Simulation summary

When ilmenite-type magnesium metagermanate in R-3 (+3% (10-10) biaxial strain) is calculated with DFT (PBEsol), the lowest optical phonon at the zone centre (negative if imaginary) is 182.1 cm⁻¹.
We ran SOGGA11 on Cu4Co4Pt2MnNi in I4/mmm and found that its calculated band gap is 0.0 eV.
We ran sX-LDA on magnesium tungsten oxide in Cmcm and found that its calculated smallest direct gap is 5.988 eV. Measurements on MgWO4 (wolframite, P2/c) find a band gap of 4.06 eV (direct, optical absorption).
We ran MACE-MPA-0 (machine-learned potential) on Sr2Mg2HfScPt4 in C222 and found that its transverse speed of sound in a polycrystal is 1.670 km/s and its elastic Debye temperature is 196.1 K.
We ran DFT (PBEsol) on AgAlSiTe4 in I-4 and found that its hole mass (harmonic mean over directions) is 0.251 m_e, its shear modulus (Hill average) is 19.27 GPa, its Young's modulus (Hill average) is 48.60 GPa, its elastic constant C11 is 49.41 GPa, its elastic constant C12 is 23.27 GPa and its elastic constant C13 is 27.23 GPa.
We ran HSE06 hybrid DFT on Ca2Pd3Ga in R-3m and found that its volume is 19 Å³/atom.
We ran MACE-MPA-0 (machine-learned potential) on SrZn3Ga in I4mm and found that its elastic constant C44 is 28.98 GPa, its Poisson's ratio (Hill average) is 0.293, its longitudinal speed of sound in a polycrystal is 3.712 km/s, its transverse speed of sound in a polycrystal is 2.009 km/s and its elastic Debye temperature is 241.9 K.
When In4P3Sb in I-42m is calculated with r2SCAN meta-GGA, the volume is 28 Å³/atom.
We ran DFT-LDA on CaLaPdCu in F-43m and found that its formation energy is -0.4 eV/atom.
When Cu4Zr2Se3S3 in Cm (-4.5% biaxial strain parallel to (001), zero out-of-plane strain) is calculated with DFT (PBEsol), the calculated band gap is 0.0 eV.
We ran DD-RSH-CAM on distrontium stannate in Cmce (-2% (100) biaxial strain) and found that its calculated band gap is 6.5 eV. When unstrained Sr2SnO4 (Cmce) is measured, the optical gap is 4.6 eV (roughly, at an unstated temperature, by optical absorption).
When HfNbRuZn in I4/mmm is calculated with BEEF-vdW, the volume is 17 Å³/atom.
We ran DFT (PBEsol) on CuGaGe in P4/nmm and found that its resistivity times mean free path, ρλ (along c) is 9.928 10⁻¹⁶ Ω m².
When NbTiMoS6 in P3m1 is calculated with MS-B86bl (remark: doubtful: it includes the strain energy of another functional's geometry), the formation energy is -0.9 eV/atom.
We ran MVS on Ca2SnTe3 in P-3m1 and found that its mean electron effective mass is 0.41 m_e.
When MgYAu2Cd2 in P-3m1 (+1% biaxial strain in the (0001) plane) is calculated with r2SCAN meta-GGA, the lowest optical phonon at the zone centre (negative if imaginary) is 47.97 cm⁻¹.
We ran r2SCAN meta-GGA on Ga3Al2Bi3Sb2 in C2 and found that its mean distance from Al to its 4 nearest neighbours is 2.732 Å.
We ran DFT (PBEsol) on SiGe4C in P3m1 ([1-100] axis strained by +2.25%, remaining dimensions unchanged) (remark: without LO-TO splitting) and found that its highest zone-center phonon frequency is 627 cm-1.
When CdMn2TiO6 in R3 is calculated with PBEsol+U, the largest spin moment on one atom is 4.555 μB.
When InGa2P3 in Pmm2 is calculated with AM05, the calculated band gap is 1.3 eV.
We ran rVV10 on AsP3 in P1 and found that its lattice constant a is 3.498 Å, its lattice constant c is 5.710 Å, its density is 3.265 g/cm³, its mean distance to the nearest neighbour is 2.322 Å and its mean distance from As to its 3 nearest neighbours is 2.431 Å.
When CdMg2O3 in P3m1 is calculated with r2SCAN meta-GGA, the density is 4.370 g/cm³, the mean distance to the nearest neighbour is 1.998 Å, the lattice constant a is 3.315 Å, the lattice constant c is 8.344 Å and the mean distance from the Mg site to its 4 nearest neighbours is 1.998 Å.
We ran DFT (PBEsol) on LaRhGe3 in I4mm (remark: without LO-TO splitting) and found that its highest zone-center phonon frequency is 266 cm-1. When LaRhGe3 (I4mm) is measured, the highest zone-centre phonon is 267.1 cm⁻¹ (body-centred tetragonal, non-centrosymmetric, single crystal, 10 K, Raman scattering).
We ran r2SCAN meta-GGA on Li2TlAs in Fm-3m and found that its formation energy is -0.5 eV/atom.
We ran PET-OMAD-S (machine-learned potential) on CdAl4P4Te in R3m and found that its volume is 23 Å³/atom.
We ran r²SCAN+rVV10 on PdSiS3 in C2/m (-0.75% uniaxial strain along [010]) and found that its volume is 21 Å³/atom.
We ran r2SCAN meta-GGA on BaLaNO in R3m (+1.5% biaxial strain parallel to (10-10), zero out-of-plane strain) and found that its calculated smallest direct gap is 1.378 eV.
We ran HSE12s on EuLiSF in P4/nmm and found that its lowest optical phonon at the zone centre (negative if imaginary) is 82.20 cm⁻¹.
When LaCu2BiO2Se2 in P4mm is calculated with r2SCAN meta-GGA, the volume is 18 Å³/atom.
We ran HSEsol on MgNi in P4/mmm and found that its volume is 13 Å³/atom.
When SrAg4Zn in P-6m2 is calculated with DFT (PBEsol) (remark: doubtful), the density of states within about 0.4 eV of the Fermi level is 0.380 states/eV per atom.
When dicopper oxide in Pn-3m is calculated with HSE06 hybrid DFT, the lattice constant a is 4.281 Å, the density is 6.056 g/cm³, the mean distance to the nearest neighbour is 1.854 Å and the mean distance from O to its 4 nearest neighbours is 1.854 Å. Experimentally, it has a = 4.27 Å (cuprite, 299 K) and a density of 6.14 g/cm³ (cuprite, 298 K, specific gravity).